DFT results

Tersoff (force field) gives 6H-SiC (+1.5% uniaxial strain along [0001]) a volume of 10.2 Å³ per atom. When unstrained SiC (6-layer polytype, P63mc) is measured, the volume is 10.36 Å³/atom (diffraction).
GGA-PBE predicts that fcc Li has a volume of 20.3 Å³ per atom. When it is measured, the volume is 21.35 Å³/atom (diffraction).
GGA-PBE gives chalcopyrite AgInTe<sub>2</sub> a volume of 35.2 Å³ per atom. Experiment gives AgInTe2 (I-42d) a volume of 33.02 Å³/atom (diffraction).
GGA-PBEsol gives CaSTe<sub>4</sub> in #63 a volume of 34.0 Å³ per atom.
GGA-PBEsol predicts that L12 Pd<sub>3</sub>Pt has a volume of 14.6 Å³ per atom.
r²SCAN predicts that B1 NbC has a volume of 11.3 Å³ per atom. Experimentally, NbC (Fm-3m) has a volume of 11.16 Å³/atom (diffraction).
GGA-PBE gives InAl<sub>2</sub>As<sub>3</sub> in #119 a volume of 25.4 Å³ per atom.
BLYP predicts that A15 V3Si in Pm-3n has a volume of 13.5 Å³ per atom. In experiments on V3Si (Pm-3n), the volume is 13.30 Å³/atom (diffraction).
Vashishta (force field) predicts that β-cristobalite SiO<sub>2</sub> in #122 (-1% uniaxial strain along [001]) has a volume of 14.5 Å³ per atom. Experimentally, unstrained SiO2 (P3221) has a volume of 12.58 Å³/atom (298 K, diffraction).
GGA-PBEsol predicts that D022 TiAl3 in I4/mmm has a volume of 15.6 Å³ per atom.
PET-OMat-S+D3(BJ) (machine-learned potential) predicts that half-Heusler LiZnAs in #216 (-3% biaxial strain in the (001) plane) has a volume of 16.0 Å³ per atom.
r²SCAN gives zinc-blende GaSb a volume of 28.8 Å³ per atom.